Task: estimate the DFT-PBE result for rock salt LiBr [Fm-3m] (+3.6% [001]/[110] shear strain).
Answer: static dielectric constant ε0 17.8
Experiment gives unstrained LiBr (NaCl structure, Fm-3m) a static permittivity of 13.28 (300 K).

Task: estimate the DFT-PBEsol result for CsO [P-62m].
Answer: static dielectric constant ε0 12.2

Q: What does DFT (LDA) give for Li2SiO3 [Cmc2_1] ((100) in-plane biaxial strain of -2.4%, no out-of-plane cell relaxation)?
A: The static dielectric constant ε0 is 5.8.
When unstrained Li2SiO3 (Cmc21) is measured, the static permittivity is 6.7 (1 kHz to 10 MHz).

Task: estimate the DFT-PBE result for ordered Sn0.1Si0.9 [I-4].
Answer: static dielectric constant ε0 14.1

Task: estimate the DFT-PBEsol result for wurtzite GaP [P63mc] (+0.5% uniaxial strain along [1-100]) (remark: doubtful).
Answer: static dielectric constant ε0 12.3
Measurements on unstrained GaP (cubic, F-43m) find a static permittivity of 11.1.

Q: What does DFT-PBEsol give for rutile TiO2?
A: The static dielectric constant ε0 is 446.3.
Experiment gives it a static permittivity of 100 (rutile, ceramic).

Q: What does DFT-PBEsol give for HfSiO4 [P-6m2] ((10-10) in-plane biaxial strain of +2%, no out-of-plane cell relaxation)?
A: The static dielectric constant ε0 is 4.0.
Experiment gives unstrained HfSiO4 (amorphous) a static permittivity of 11.

Q: What does DFT-PBE give for BeO [P4_2/mnm] (biaxially strained by -1% in the (001) plane)?
A: The static dielectric constant ε0 is 7.0.
In experiments on unstrained BeO (P63mc), the static permittivity is 6.6.

Task: estimate the DFT-PBEsol result for Ba2AlTaO6 [Fm-3m].
Answer: static dielectric constant ε0 22.8

Task: estimate the DFT-PBEsol result for Zn3SSe2 [P3m1].
Answer: static dielectric constant ε0 10.0

Q: What does DFT (LDA) give for Al3PAs2 [Imm2]?
A: The static dielectric constant ε0 is 11.1.

Task: estimate the DFT-PBE result for ordered ZnTe0.25Se0.75 [P-43m] (remark: doubtful).
Answer: static dielectric constant ε0 11.5

Q: What does DFT-PBEsol give for Al2PAs [R3m] (-2.4% biaxial strain in the (0001) plane)?
A: The static dielectric constant ε0 is 10.8.

Q: What does DFT-PBE give for Ga3PAs2 [I-4m2] (remark: doubtful)?
A: The static dielectric constant ε0 is 15.4.

Task: estimate the DFT-PBEsol result for CuZn2GaS4 [I-42m] (uniaxial [001] strain of +2%) (remark: doubtful).
Answer: static dielectric constant ε0 10.0

Task: estimate the DFT-PBEsol result for Cd2ZnS3 [P3m1] (remark: doubtful).
Answer: static dielectric constant ε0 9.8

Q: What does DFT (r2SCAN) give for GeSi5N8 [I-4] (+4.5% biaxial strain in the (100) plane)?
A: The static dielectric constant ε0 is 9.6.

Q: What does r2SCAN+D3(BJ) give for GaAl4Sb5 [R3m] (remark: doubtful)?
A: The static dielectric constant ε0 is 12.2.

Task: estimate the AM05 result for antifluorite Li2S (biaxially strained by +2% in the (001) plane).
Answer: static dielectric constant ε0 8.1

Task: estimate the DFT-PBEsol result for ordered Mg0.5Zn0.5O [P3m1] (uniaxial [11-20] strain of -3%).
Answer: static dielectric constant ε0 7.5

Task: estimate the DFT-PBEsol result for AlN (uniaxial [1-100] strain of -0.5%).
Answer: static dielectric constant ε0 8.6
When unstrained AlN (2H, P63mc) is measured, the static permittivity is 8.5.

Task: estimate the DFT-PBEsol result for ordered Mg0.75Zn0.25O [Cmmm] (biaxially strained by -1.2% in the (001) plane).
Answer: static dielectric constant ε0 12.0

Q: What does PBE+D3(BJ) give for Sn2ZrS6 [P-3m1] (in the Sn2PtS6 lattice) (remark: doubtful)?
A: The static dielectric constant ε0 is 22.6.

Task: estimate the DFT-PBEsol result for Ga2PAs [Pmn21] (remark: doubtful).
Answer: static dielectric constant ε0 13.6

Task: estimate the DFT-PBE result for ordered Mg0.5Cd0.5S [P3m1] (in the MgCdSe2 lattice).
Answer: static dielectric constant ε0 10.4

Task: estimate the DFT-PBEsol result for AlSb [F-43m] (-2.4% uniaxial strain along [110]).
Answer: static dielectric constant ε0 13.1
In the lab, unstrained AlSb (F-43m) shows a static permittivity of 12.04.

Q: What does DFT (r2SCAN) give for Y2ScInN4 [Cm] (+2% biaxial strain in the (001) plane, other dimensions held)?
A: The static dielectric constant ε0 is 90.8.

Q: What does DFT-PBE give for cubic BaSnO3 [Pm-3m] (remark: doubtful)?
A: The static dielectric constant ε0 is 22.7.
When it is measured, the static permittivity is 20 (perovskite, ceramic).

Q: What does PBE+D3(BJ) give for CaMgCl4 [C2/m] (C2/m ordering, 50% unlike pairs)?
A: The static dielectric constant ε0 is 5.7.

Task: estimate the DFT-PBEsol result for Al5C3N [P63/mmc] (-2% uniaxial strain along [0001]).
Answer: static dielectric constant ε0 17.2

Task: estimate the DFT-PBE result for Sc2InGaO6 [P-3m1] (-0.75% uniaxial strain along [0001]).
Answer: static dielectric constant ε0 28.8

Task: estimate the DFT (LDA) result for Sn3SiC4 [P-43m].
Answer: static dielectric constant ε0 12.8